Calculated properties

Formula  Space group  Case  Theory  Remark  Result  measured
hexagonal YTi2Al6  P6/mmm  -  MACE-MPA-0 (machine-learned potential)  -  K0 86 GPa  -
orthorhombic La2RuPtSi6  Amm2  -  SOGGA  -  mean density of states in a window of roughly ±0.4 eV centred on EF 0.327 states/eV per atom; mixing energy relative to LaPtSi3 and LaRuSi3 in the I4mm structure -13.93 meV atom⁻¹  -
Zr3Co  Cmcm  +0.75% shear strain between [010] and [001]  EAM (force field)  doubtful: it relaxed to a cell whose proportions differ from the given one's by over 8%  lowest q = 0 optical phonon frequency ν_opt (minus sign if imaginary) 73.92 cm⁻¹  -
Ag2PbSe2O8  R-3m  -  GGA-PBEsol  -  lowest q = 0 optical phonon frequency ν_opt (minus sign if imaginary) -122.0 cm⁻¹; average electronic part of the relative permittivity 4.632; n∞ (orientational average) 2.152; signed birefringence (nε − nω) 0.053  -
ferroelectric LiNbO3  R3c  +1% biaxial strain in the (0001) plane  r²SCAN  -  lattice parameter a 5.189 Å; lattice parameter c 13.81 Å; ρ_calc 4.575 g cm⁻³; ⟨dNN⟩ 1.921 Å; shortest Li–X distance (X in the first shell) 2.081 Å; d_max from Li to its first coordination shell 2.249 Å  unstrained LiNbO3 (R3c): a = 5.147, c = 13.856 Å (298 K, stoichiometric composition, X-ray diffraction); unstrained LiNbO3 (point group 3m, R3c): density 4.7 g/cm³ (single crystal)
trigonal Li3Ag2AuAt6  P31m  -  HISS+SOC  doubtful: it includes the strain energy of another functional's geometry  mixing energy relative to LiAgAt2 and LiAuAt2 in the P3m1 structure 0.639 meV atom⁻¹  -
Y2Fe2CSi2  C2/m  -  HSE  without LO-TO splitting  highest phonon wavenumber at q = 0 (without LO–TO splitting) 848 cm⁻¹  -
alpha-tantalum hemicarbide  -  -  GGA-PBEsol  -  average volume per atom 13.6 Å^3/atom  volume 13.77 Å³/atom (293 K, diffraction)
Lu2CrO6  I-42m  -  GGA-PBEsol  -  average volume per atom 12.7 Å^3/atom  -
tetragonal Ti2Pt2Ni2InAl  P-4m2  -  r2SCAN+rVV10  -  mean density of states in a window of roughly ±0.2 eV centred on EF 0.751 states/eV per atom  -
PbHg2MgTe2S2  C2  -  r²SCAN  -  electron effective mass 0.34 m0  -
hexagonal AlZr6Sn  P-6m2  -  MS-B86bl  -  mean density of states in a window of roughly ±0.2 eV centred on EF 0.648 states/eV per atom  -
orthorhombic KLi2F3  Immm  (010) plane strained biaxially by +0.8%  PET-MAD-S 1.6 (machine-learned potential)  without LO-TO splitting  highest phonon wavenumber at q = 0 (without LO–TO splitting) 470 cm⁻¹  -
hexagonal Ti2CuC  P63/mmc  -  GGA-PBEsol  -  K0 146 GPa  -
ZrTi5C6  P4/mmm  -  rMS-RPBEl  -  mean density of states in a window of roughly ±0.4 eV centred on EF 0.148 states/eV per atom  -
tetragonal SrRhSn  P4/nmm  uniaxially strained by +3% along [110]  r²SCAN  -  mean density of states in a window of roughly ±0.2 eV centred on EF 0.823 states/eV per atom; strain energy 3.178 meV atom⁻¹; uniaxial tensile stress (negative in compression) 1.058 GPa  -
rhombohedral LaAuSeTe  R-3m  -  SevenNet-l3i5 (machine-learned potential)  -  elastic stiffness c44 6.57 GPa; νH 0.362; polycrystalline longitudinal elastic wave velocity vl 2.602 km/s; transverse elastic wave velocity in the polycrystal 1.209 km/s; Debye temperature (elastic) 127.3 K  -
orthorhombic zinc orthotitanate (Zn2TiO4)  Pbam  -  r²SCAN  doubtful: two programs disagree under PBEsol  ΔHf -2.31 eV per atom  Zn2TiO4 (spinel, Fd-3m): formation enthalpy -1652.1 kJ/mol (298.15 K)
tetragonal TaPt4  I4/m  -  r²SCAN  -  mean density of states in a window of roughly ±0.2 eV centred on EF 0.984 states/eV per atom  -
SiC2N4  Pn-3m  at 2 GPa  HSE  -  average volume per atom 20.5 Å^3/atom  -
rhombohedral PtNi2Si4  R-3m  -  r²SCAN  -  ΔHf -0.49 eV per atom  -
tetragonal SnSi7C8  P-4m2  -  GFN1-xTB (tight binding)  -  electron effective mass 0.45 m0  -
orthorhombic CdZn3SeTe3  Amm2  (010) plane strained biaxially by -0.5%  PET-OMAD-S (machine-learned potential)  -  strain energy 0.412 meV atom⁻¹; average in-plane normal stress (+ tensile, − compressive) -0.455 GPa  -
cubic ZrRh3B  Pm-3m  -  MACE-MPA-0 (machine-learned potential)  -  average volume per atom 14.1 Å^3/atom  -
rhombohedral Ga3AlP2Sb2  R3m  in the Ga3AlAs2Sb2 lattice  SevenNet-0 (machine-learned potential)  without LO-TO splitting  highest phonon wavenumber at q = 0 (without LO–TO splitting) 396 cm⁻¹  -
V2AlC MAX phase  P63/mmc  -1% biaxial strain in the (10-10) plane  PBEsol+DMFT  -  largest screened d-shell local moment in the paramagnetic phase 0.162 Bohr magnetons; largest equal-time local magnetic moment of any d shell 1.787 Bohr magnetons; m*/m_band 1.212  -
tetragonal Ba2PoTe  P4/mmm  -  optPBE-vdW  -  mixing energy relative to BaPo and BaTe in the Fm-3m structure 3.511 meV atom⁻¹  -
Mg5S3Se2  Cm  -  GGA-PBEsol  -  largest normal-mode wavenumber at the simulation cell's Brillouin-zone center 359.0 cm⁻¹  -
trigonal BaSrZn2SiGe  P3m1  -  r2SCAN+SOC  -  average volume per atom 25.6 Å^3/atom  -
monoclinic Li2YScSe3S  Pm  -  r²SCAN  doubtful  electron effective mass 0.55 m0  -
rhombohedral PbAlBHfSe6  R3  -  MACE-MPA-0+D3(BJ) (machine-learned potential)  doubtful: the cell and its end members may not have kept one structure  mixing energy relative to PbB2HfSe6 and PbAl2HfSe6 in the R-3 structure 53.96 meV atom⁻¹  -
Au2AsPO8  C2  -  vdW-DF2  doubtful: it relaxed to a cell whose proportions differ from the given one's by over 8%  average volume per atom 15.6 Å^3/atom  -